Compound  Symmetry  Case  Theory  Result  lab value
Ru2Ir2Co  R3m, No. 160  +4.5% uniaxial strain along [0001]  PET-OMat-S (machine-learned potential)  ΔE vs. the undeformed cell 38.56 meV/atom; uniaxial stress (tension positive) 19.10 GPa  -
Ba3GeS4  Pm-3m, No. 221  -  DFT (PBEsol)  orientationally averaged effective hole mass (harmonic average) 0.542 mₑ; arithmetic mean of the Voigt and Reuss shear moduli 25.76 GPa; Young's modulus (Voigt–Reuss–Hill average) 65.81 GPa; elastic stiffness constant C11 114.2 GPa; elastic stiffness constant C12 16.89 GPa  -
WGe2  I4/mmm, No. 139  +1% biaxial strain in the (100) plane, other dimensions held  DFT (PBE)  lowest optical-branch frequency at the BZ center (negative for an imaginary mode) 157.1 cm^-1  -
ScGaO3  Cm, No. 8  -  r2SCAN meta-GGA  formation energy -2.88 eV atom⁻¹  -
CoCuAl  Pm, No. 6  at 2.5 GPa  EAM (force field)  average volume per atom 13.2 A^3/atom  -
SnGeS2TeSe  -  isolated sheet, +3% uniaxial strain in its plane, at right angles to a shortest lattice vector, other dimensions held  DFT (PBE)  ΔE vs. the undeformed cell 6.421 meV/atom; σ2D (uniaxial, tensile positive) 1.689 N/m  -
ordered RbBr0.5Cl0.5  P4/mmm, No. 123  -  DFT (PBEsol)  average volume per atom 31.7 A^3/atom  -
RhCo  R-3m, No. 166  +1% uniaxial strain along [1-100]  DFT (PBEsol)  lattice parameter along the a axis 2.621 Å; cell length c 12.46 Å; volumetric mass density 10.95 g/cm^3; average distance from each atom to its closest neighbor 2.566 Å; shortest Co nearest-neighbour distance 2.566 Å; maximum first-shell Co–neighbour separation r_max 2.621 Å  -
alpha-As2Te3  -  -  DFT-LDA  lowest optical-branch frequency at the BZ center (negative for an imaginary mode) 47.08 cm^-1  -
wurtzite AlN  P6_3mc, No. 186  -  DFT-LDA  average volume per atom 10.3 A^3/atom  volume = 10.43 Å³/atom (diffraction)
wurtzite ZnSe  P63mc  -  r2SCAN+D3(BJ)  average volume per atom 22.2 A^3/atom  volume = 22.39 Å³/atom (diffraction)
BaSrF2I2  R-3m, No. 166  -  PET-MAD-S 1.6 (machine-learned potential)  formation energy -2.94 eV atom⁻¹  -